| formula | symmetry | system | method | result | expt. |
|---|---|---|---|---|---|
| HfSnO4 | Pmc21 | - | PBEsol | density 5.348 g/cm³; mean distance to the nearest neighbour 1.977 Å; lattice constant a 3.931 Å; mean distance from the Sn site to its 5 nearest neighbours 2.027 Å | - |
| Sc6GaTe2 | P-62m | - | PBEsol | density 5.056 g/cm³; mean distance to the nearest neighbour 2.856 Å; lattice constant a 7.608 Å; lattice constant c 3.896 Å; mean distance from the Ga site to its 6 nearest neighbours 2.688 Å | - |
| orthorhombic Ta2ZrHfSi4 | Pmm2 | - | r2SCAN | density 9.137 g/cm³; mean distance to the nearest neighbour 2.622 Å; lattice constant a 3.665 Å; lattice constant b 7.499 Å; lattice constant c 4.919 Å; mean distance from the Ta site to its 10 nearest neighbours 2.802 Å | - |
| hexagonal WMoSe4 | P-6m2 | - | rev-vdW-DF2 | density 8.004 g/cm³; mean distance to the nearest neighbour 2.540 Å; lattice constant a 3.302 Å; lattice constant c 13.09 Å; mean distance from the Se site to its 3 nearest neighbours 2.540 Å | - |
| monoclinic WSnO5 | Pm | - | PBEsol | density 6.652 g/cm³; mean distance to the nearest neighbour 1.898 Å; lattice constant a 3.792 Å; lattice constant b 3.779 Å; lattice constant c 6.729 Å; β of the conventional cell 97.95 ° | - |
| 2H-NbS2 | - | - | r²SCAN+D3(BJ) | density 4.437 g/cm³; mean distance to the nearest neighbour 2.472 Å; lattice constant a 3.334 Å; lattice constant c 12.21 Å; mean distance from the S site to its 3 nearest neighbours 2.472 Å | density = 4.41 g/cm³ (hexagonal), a = 3.33, c = 11.95 Å (X-ray diffraction) |
| cubic HfN | F-43m | -1.2% biaxial strain in the (001) plane | PBEsol | density 11.22 g/cm³; mean distance to the nearest neighbour 2.099 Å; shortest distance from Hf to its first shell of neighbours 2.099 Å; longest distance from Hf to its first shell of neighbours 2.099 Å; strain normal to the (001) plane 1.226 % | unstrained HfN (Fm-3m): density = 14 g/cm³ |
| AuAgZn6 | R-3m | - | PBE | density 9.279 g/cm³; mean distance to the nearest neighbour 2.707 Å; lattice constant a 4.448 Å; lattice constant c 21.84 Å; mean distance from the Zn site to its first shell of neighbours 2.773 Å | - |
| cubic Zr3HfBa4O12 | Im-3m | -2% biaxial strain in the (001) plane | LDA | density 7.133 g/cm³; mean distance to the nearest neighbour 2.212 Å; shortest distance from O to its first shell of neighbours 2.025 Å; longest distance from O to its first shell of neighbours 2.111 Å; strain normal to the (001) plane 1.060 % | - |
| tetragonal AlScN2 | P4/mmm | - | LDA | density 4.265 g/cm³; mean distance to the nearest neighbour 2.131 Å; lattice constant a 3.014 Å; lattice constant c 4.283 Å; mean distance from the Al site to its 6 nearest neighbours 2.135 Å | - |
| orthorhombic InBSbAs | Pmm2 | - | PBE | density 5.673 g/cm³; mean distance to the nearest neighbour 2.309 Å; lattice constant a 3.409 Å; lattice constant b 4.074 Å; lattice constant c 6.793 Å; mean distance from the B site to its 4 nearest neighbours 2.232 Å | - |
| tetragonal CdSrO2 | P4/mmm | - | PBEsol | density 6.444 g/cm³; mean distance to the nearest neighbour 2.451 Å; lattice constant a 3.493 Å; lattice constant c 4.901 Å; mean distance from the Cd site to its 6 nearest neighbours 2.463 Å | - |